Computed values

Measurements on unstrained Pb2CoTeO6 (monoclinic ordered double perovskite, P21/c) find an ordered moment of 2.43 μB (for Co, 5 K, neutron powder diffraction). Pb2CoTeO6 (R-3) (+2.4% uniaxial strain along [0001]) was studied in hybrid DFT (HSE06), where its maximum site-projected spin moment equals 2.750 μB, its ΔE vs. the undeformed cell equals 3.561 meV atom⁻¹ and its tension-positive uniaxial stress equals 3.709 GPa.

triclinic copper manganese gallium sulfide CuMnGaS3 (No. 1) (moments aligned ↑↑↓↓) was studied in DFT (r2SCAN), where its maximum site-projected spin moment equals 4.242 μB and its ΔE vs. the calculation with initially parallel spins equals -3.532 meV per Mn atom.

Within PBEsol+U, tetragonal Ag2 Cu1 Fe1 O8 P2 (No. 81) is found to have a maximum site-projected spin moment of 3.746 μB.

Within r2SCAN+SOC, Mg5Pd4Fe (P4/mmm) is found to have a maximum site-projected spin moment of 2.984 μB and a maximum on-site orbital magnetic moment (absolute value) of 0.071 μB.

tetragonal rubidium copper manganese telluride RbCuMnTe2 (No. 119) (uniaxial strain ε = +2.4% along [001]) was studied in DFT (PBEsol), where its maximum site-projected spin moment equals 4.072 μB, its ΔE vs. the undeformed cell equals 1.331 meV atom⁻¹ and its tension-positive uniaxial stress equals 0.681 GPa.

Within DFT (PBEsol), monoclinic lithium chromium bromide Li2CrBr5 (No. 8) is found to have a maximum site-projected spin moment of 2.884 μB.

triclinic C32H22CuN8O4S4 (No. 1) (under an applied pressure of 2 GPa) was studied in rVV10, where its maximum site-projected spin moment equals 0.330 μB.

Within DFT (r2SCAN), orthorhombic lanthanum manganese tin nitride LaMn2Sn2N (No. 65) is found to have a maximum site-projected spin moment of 3.178 μB.

cubic iron iridium nitride Fe3IrN (No. 221) was studied in HSE12s, where its maximum site-projected spin moment equals 3.320 μB.

monoclinic lithium chromium bromide Li2CrBr4 (No. 12) was studied in Hartree-Fock, where its maximum site-projected spin moment equals 3.810 μB.

orthorhombic tantalum vanadium oxide TaVO4 (No. 26) was studied in r2SCAN-L, where its maximum site-projected spin moment equals 1.795 μB.

Within hybrid DFT (HSE06), tetragonal NdPd2Sn2 intermetallic (No. 139) (uniaxial strain ε = -3% along [100]) is found to have a maximum site-projected spin moment of 3.098 μB.

Within hybrid DFT (HSE06), trigonal barium manganese oxide Ba2MnO3 (No. 164) (under an applied pressure of 16 GPa) is found to have a maximum site-projected spin moment of 4.548 μB.

tetragonal copper tantalum oxide CuTa2O6 (No. 136) (uniaxial strain ε = -4.5% along [110]) was studied in PBE0, where its maximum site-projected spin moment equals 0.800 μB.

Y2FeAu (P4/mmm) (+0.75% biaxial strain in the (001) plane) was studied in LDA+SOC (remark: doubtful), where its maximum site-projected spin moment equals 0.152 μB.

Experiment gives Mn2O3 (Pbca) an ordered moment of 3.3 μB (for Mn, 2 K, neutron powder diffraction). Within hybrid DFT (HSE06), rhombohedral manganese oxide Mn2O3 (No. 167) is found to have a maximum site-projected spin moment of 3.532 μB.

Within N12, trigonal MnIr3Al2 intermetallic (No. 164) (all spins aligned parallel) is found to have a maximum site-projected spin moment of 3.287 μB.

Within DFT (PBEsol), monoclinic sodium manganese bismuth oxide Na3Mn2BiO6 (No. 5) ((001) in-plane biaxial strain of +0.75%) is found to have a maximum site-projected spin moment of 3.471 μB, a ΔE vs. the undeformed cell of 0.831 meV atom⁻¹ and a direction-averaged in-plane stress σ_ip (positive for tension) of 1.711 GPa.

Within DFT-LDA, tetragonal C4 Co1 Hg1 N4 Se4 (No. 82) ((001) in-plane biaxial strain of +1.6%) is found to have a maximum site-projected spin moment of 2.376 μB.

Within TASK, monoclinic Mo1 Pt2 S4 Te2 (No. 12) is found to have a maximum site-projected spin moment of 1.846 μB.

Within hybrid DFT (HSE06), Cu2CrSiSe4 (Pmn21) is found to have a maximum site-projected spin moment of 3.697 μB.

Within AM05, Ba2NbMoO6 (Fm-3m) (at 20 GPa) (remark: not the ground state) is found to have a maximum site-projected spin moment of 0.000 μB.

monoclinic lithium scandium osmium oxide LiSc2OsO6 (No. 14) ((001) in-plane biaxial strain of +1.5%) was studied in DFT (PBEsol), where its maximum site-projected spin moment equals 1.957 μB, its ΔE vs. the undeformed cell equals 3.284 meV atom⁻¹ and its direction-averaged in-plane stress σ_ip (positive for tension) equals 3.430 GPa.

Within SCAN+rVV10, tetragonal cesium potassium rhodium oxide CsK2RhO2 (No. 139) ((001) in-plane biaxial strain of +1%) is found to have a maximum site-projected spin moment of 1.382 μB.